Computed values

| compound | space group | case | theory | result | measured |
|---|---|---|---|---|---|
| GeS | R3m | -1% uniaxial strain along [0001] | MACE-MPA-0 (machine-learned potential) | mean atomic volume 21 Å3/atom | unstrained GeS (Pnma): volume = 20.54 Å³/atom (diffraction) |
| CaSnMoO6 | P312, trigonal | - | PBEsol | formation energy per atom -2.2 eV/atom | - |